DFT results

monoclinic tungsten trioxide (#14), ε_biax = +2% in the (001) plane, all other strains zero | CHGNet 0.3.0 (machine-learned potential) (remark: doubtful) | strain-induced change in total energy 11.74 meV/atom | mean in-plane stress (negative in compression) 5.997 GPa
TiPt3Si3Ge (Pm) | MACE-MPA-0 (machine-learned potential) | bulk elastic modulus 143 GPa
ordered Hf0.75Zr0.25O2 (#115), ε_biax = -1.5% in the (100) plane, all other strains zero | DFT (LDA) | calculated minimum direct band gap 4.197 eV
rock-salt niobium nitride | DFT (LDA) (remark: doubtful) | electronic density of states near the Fermi level (within about 0.2 eV) 0.432 states/eV per atom
vacancy-ordered double perovskite rubidium hexachlorostannate, ε_[110] = -1.5%, uniaxial | DFT-r2SCAN | average electron effective mass 0.52 m₀
As1 Bi1 Rb6 (#123) | DFT (LDA) | bulk elastic modulus 20 GPa
F6 Fe1 Mg1 Na1 (#163) | PBE+U | largest single-site spin moment (m_max) 4.430 μB
Ge2 In1 Sb1 Te5 (#156), ε_[11-20] = -0.5%, uniaxial | DFT (LDA) | electronic density of states near the Fermi level (within about 0.2 eV) 0.326 states/eV per atom
cubic K2TeCl6 (Fm-3m) | GW (G0W0@PBE) | calculated bandgap 4.03 eV
gamma-dicalcium silicate, +2.4% isotropic strain within the (010) plane | rigid-ion Morse (force field) | atomic volume 14.2 Å^3/atom; vs lab value: unstrained Ca2SiO4 (Pnma): volume 13.72 Å³/atom (diffraction)
Mg1 O4 Y2 (#139), at a pressure of 2 GPa | DFT-r2SCAN | change in cell volume -1.178 %
Ge1 Si1 V1 (#43), ε_[100] = +0.75%, uniaxial | LDA (VWN) | electronic density of states near the Fermi level (within about 0.2 eV) 0.620 states/eV per atom
tungsten disulfide, freestanding sheet, ΔL/L_0 = +3.2% along the in-plane direction orthogonal to a shortest lattice vector, other dimensions clamped | HSE06@PBE | electron affinity 3.86 eV
BST50 (#123), at a pressure of 6 GPa | PET-MAD-S 1.6 (machine-learned potential) | atomic volume 11.9 Å^3/atom
Ho1 Ni4 P2 (#136) | DFT-PBE | atomic volume 12.8 Å^3/atom
lead telluride (#194), -3% isotropic strain within the (0001) plane | DFT-PBE | cell parameter a 4.433 angstrom | cell length c 8.175 angstrom | crystallographic density D_x 7.993 g/cm³ | average nearest-neighbor distance 3.275 angstrom | shortest Pb nearest-neighbour distance 3.275 angstrom | largest Pb–ligand distance in the first coordination shell 3.275 angstrom; vs lab value: unstrained PbTe (Fm-3m): density 8.16 g/cm³ (300 K)